{"formula": "Ba₃SiAlSn₂", "sg": "Imm2, No. 44", "case": "keeping the Ba₃GaAlSn₂ lattice", "xc": "BEEF-vdW", "DOS within ~0.2 eV of EF [states/eV per atom]": 0.524}
{"formula": "Al₂GaInN₄", "sg": "C2/m, No. 12", "xc": "hybrid DFT (HSE06)", "theoretical lowest direct bandgap [eV]": 3.543}
{"formula": "MnMg₄Se₄Te", "sg": "I4̄, No. 82", "xc": "PET-OMat-S (machine-learned potential)", "atomic volume [Å^3/atom]": 28}
{"formula": "β-PbO₂", "sg": "P4₂/mnm, No. 136", "case": "(001) plane strained biaxially by +3%, remaining dimensions unchanged", "xc": "WC", "theoretical electronic band gap [eV]": 0.0, "measured": "unstrained PbO2 (β, P42/mnm): optical gap = 1.7 eV"}
{"formula": "VNaCs₂ClF₅", "sg": "I4mm, No. 107", "case": "FM state", "xc": "DFT (r2SCAN)", "net magnetic moment μ [μ_B/atom]": 0.2}
{"formula": "Co₅MoWTi", "sg": "Amm2, No. 38", "xc": "DFT-PBEsol", "lowest optical-branch frequency at the BZ center (negative for an imaginary mode) [cm-1]": 85.05}
{"formula": "WNbS₂Se₂", "sg": "P3̄m1, No. 164", "xc": "r2SCAN+D3(BJ)", "DOS within ~0.4 eV of EF [states/eV per atom]": 0.364, "Voigt–Reuss–Hill shear modulus [GPa]": 34.21, "Hill Young's modulus EH [GPa]": 85.30, "elastic constant C11 [GPa]": 198.3, "elastic constant C12 [GPa]": 56.91, "elastic constant C13 [GPa]": 8.29}
{"formula": "LiScSn2O6", "sg": "R3", "xc": "N12-SX", "theoretical lowest direct bandgap [eV]": 4.611}
{"formula": "MgLa2SiSe6", "sg": "R-3", "xc": "DFT-PBEsol", "me* [m₀]": 0.63}
{"formula": "VTiO₄", "sg": "I4̄m2, No. 119", "case": "(001)-plane biaxial strain: +1.5%", "xc": "hybrid DFT (HSE06)", "largest atomic spin magnetic moment [Bohr magnetons]": 1.103}
{"formula": "TiTa2SnSe8", "sg": "P2/m", "xc": "rev-vdW-DF2", "atomic volume [Å^3/atom]": 23}
{"formula": "Li₈SF₆", "sg": "R3̄, No. 148", "xc": "PET-MAD-S 1.6+D3(BJ) (machine-learned potential)", "Voigt–Reuss–Hill shear modulus [GPa]": 22.86, "Hill Young's modulus EH [GPa]": 59.64, "elastic constant C11 [GPa]": 101.0, "elastic constant C12 [GPa]": 45.77, "elastic constant C13 [GPa]": 26.23, "elastic constant C33 [GPa]": 71.92}
{"formula": "CrPt5", "sg": "Pm", "case": "+2.4% uniaxial strain along [010], other dimensions held", "xc": "MS-PBEl", "net magnetic moment μ [μ_B/atom]": 0.0}
{"formula": "CuPd", "sg": "R3̄m, No. 166", "case": "external pressure of 6 GPa", "xc": "BLYP", "atomic volume [Å^3/atom]": 14, "measured": "CuPd (Pm-3m) at ambient pressure: volume = 13.34 Å³/atom (diffraction)"}
{"formula": "In₂SeS", "sg": "P2/m, No. 10", "xc": "DFT-PBEsol", "lowest optical-branch frequency at the BZ center (negative for an imaginary mode) [cm-1]": 37.35}
{"formula": "CaInAsS", "sg": "R3m", "xc": "DFT-PBEsol", "ρ_calc [g/cc]": 3.675, "mean nearest-neighbour distance [Å]": 2.612, "lattice parameter along the a axis [Å]": 4.346, "cell length c [Å]": 21.70, "average distance from the Ca site to its 4 nearest neighbors [Å]": 2.729}